DFT results

MgNiBN [P4/nmm]
functional: DFT (PBE)
ΔEf: -0.62 eV per atom

Te [Pm-3m]
functional: DFT (PBE)
ΔEf: 0.05 eV per atom
experiment: Te (amorphous): formation enthalpy 2.7 kcal/mol (298 K, relative to crystalline Te)

ScTaRe2 [Fm-3m]
functional: DFT (r2SCAN)
ρ_calc: 15.12 g/cm^3
formation energy ΔEcp relative to the most competing phases: 186 meV atom⁻¹
cohesive energy: 6.98 eV per atom
Fermi-level density of states: 0.80 per eV per atom

RbBe2PS [I4mm]
functional: derived from G0W0 with the Bethe-Salpeter equation (from r2SCAN)
computed absolute difference between the optical band gap and 3.1 eV: 0.06 eV

CaGeF6 [Fm-3m]
functional: DFT (r2SCAN)
ρ_calc: 2.85 g/cm^3
formation energy ΔEcp relative to the most competing phases: 7 meV atom⁻¹
cohesive energy: 4.70 eV per atom

Lu2MgZrO6 [P2_1/c]
functional: hybrid DFT (HSE06)
atomic volume: 11.9 Å³/atom

Ti5Te4 [I4/m]
functional: DFT (PBE)
ΔEf: -0.69 eV per atom

Pt2TeCl6 [P-1]
functional: r2SCAN+D4
lattice energy: 213.1 kJ/mol

Na2MoO4 [Fddd]
functional: DFT (r2SCAN)
magnetic moment per atom: 0.00 μ_B/atom

TbTm2NbO7 [Cm]
functional: DFT (PBE)
ρ_calc: 7.98 g/cm^3

URhIn4Ga [P4/mmm]
functional: DFT (r2SCAN)
ΔEf: -0.41 eV per atom

BaSe2 [P63/mmc]
functional: DD-r2SCANH with spin-orbit coupling
difference between the lowest direct and fundamental band gaps (E_dir − Eg) in DD-r2SCANH: 0.10 eV

Sc4Hf3O12 [R3]
functional: DFT (r2SCAN)
ρ_calc: 6.88 g/cm^3
formation energy ΔEcp relative to the most competing phases: 14 meV atom⁻¹
cohesive energy: 7.46 eV per atom

Fe2Co5Al [I4/mmm]
functional: DFT (r2SCAN)
ρ_calc: 7.90 g/cm^3
cohesive energy: 4.80 eV per atom
Fermi-level density of states: 0.495 per eV per atom

zinc-blende CrS
functional: DFT (r2SCAN)
atomic volume: 20.4 Å³/atom
experiment: CrS (P63/mmc): volume 14.81 Å³/atom (diffraction)

NaTl-type LiCd [Fd-3m]
functional: DFT (r2SCAN)
ρ_calc: 5.34 g/cm^3
formation energy ΔEcp relative to the most competing phases: -16 meV atom⁻¹
cohesive energy: 1.59 eV per atom
Fermi-level density of states: 0.31 per eV per atom

NaLaHgF6 [P3]
functional: DFT (r2SCAN)
r2SCAN high-frequency relative permittivity: 2.75

ThCo2Ge2 [I4/mmm], spin-paired calculation
functional: DFT (r2SCAN)
atomic volume: 16.4 Å³/atom

Pd2CuCd [P4/mmm]
functional: the RPA on formation and cohesion (on PBEsol's orbitals)
atomisation energy per atom within the random phase approximation (RPA): 3.14 eV per atom
RPA-calculated E_form: -0.33 eV per atom

CoRuF8 [P-1]
functional: DFT (r2SCAN)
remark: the magnetic order is undecided
largest site-resolved magnetic moment: 2.82 Bohr magnetons
magnetic polarization J: 0.00 T
energetic preference for ferromagnetism over the lowest-lying alternative ordering: -19 meV per magnetic atom

KFe3O6 [C2/m], element: Fe
functional: PBEsol+U+V (U and V by linear response)
PBEsol+U+V band gap: 0.86 eV

U2Ge [Pnma]
functional: DFT (r2SCAN)
ΔEf: -0.26 eV per atom

AcNpO4 [P2_1/c]
functional: DFT (r2SCAN)
ρ_calc: 9.30 g/cm^3
formation energy ΔEcp relative to the most competing phases: -36 meV atom⁻¹
cohesive energy: 6.77 eV per atom

Rb2Li11Se6 [R3m]
functional: DFT (r2SCAN)
magnetic moment per atom: 0.00 μ_B/atom